GGA-PBEsol predicts that PbTiO3 (PTO) (Amm2, no. 38) has a calculated bandgap of 1.9 eV. optB88-vdW gives Cs2SnPbCl6 (P4/mmm, no. 123) (biaxially strained by +2% in the (001) plane) a calculated bandgap of 1.4 eV. HSE06@PBE predicts that NaLiTaNbO6 (R3, no. 146) has a calculated bandgap of 5.1 eV. HSE06@PBE predicts that Ge3Si3N8 (Pm, no. 6) (uniaxial strain ∥ [010]: -0.75%) has a calculated bandgap of 4.9 eV. GW (G0W0 from PBE) gives CdCaF4 (Cmmm, no. 65) a calculated bandgap of 7.8 eV. HSE predicts that SrPbTiSnO6 (Pmmm) has a calculated bandgap of 4.0 eV. HSE06@PBE predicts that MgCd2ZnO4 (Pm, no. 6) (biaxially strained by +0.8% in the (100) plane) has a calculated bandgap of 2.0 eV. PBE+D3 predicts that BP (boron phosphide) (F-43m, no. 216) (cell parameters taken from BAs) has a calculated bandgap of 1.4 eV. As measured, unstrained BP (F-43m) has a band gap of 2.0 eV (298 K). BLYP gives Ti2BiAlO6 (P4/mmm) a calculated bandgap of 0.0 eV. GGA-PBEsol predicts that naquite (iron monosilicide) (biaxially strained by -0.5% in the (111) plane) (remark: doubtful: the gap is so narrow that the bands may be crossed or inverted) has a calculated bandgap of 0.1 eV. Experiment gives unstrained FeSi (cubic B20, P213) a band gap of 0.07 eV (single crystal, infrared reflectivity). PBEsol+U gives Li2MnF5 (C2/c) (+1% uniaxial strain along [010]) (remark: not the ground state) a calculated bandgap of 1.9 eV. mBJ predicts that Ca3HfTi2O9 (P-3m1) has a calculated bandgap of 3.4 eV. PW91 gives PdSi (palladium monosilicide) (Fm-3m, no. 225) a calculated bandgap of 0.0 eV. As measured, PdSi (B31, Pnma) has a band gap of 0 eV (a metal, no gap). HSE06@PBE gives TaO2F (tantalum dioxyfluoride) (P4_2/mmc, no. 131) a calculated bandgap of 3.9 eV. As measured, TaO2F (perovskite-type with empty A site, Pm-3m) has a band gap of 4.1 eV (powder, diffuse reflectance). WC gives layered LiNiO2 (R-3m) (+3.6% biaxial strain in the (0001) plane, other dimensions held) a calculated bandgap of 0.0 eV. In the lab, unstrained LiNiO2 (R-3m) shows a band gap of 0.4 eV (powder). WC gives Pd4GeSi3 (Pm, no. 6) (cell parameters taken from Ni4GeSi3) a calculated bandgap of 0.0 eV.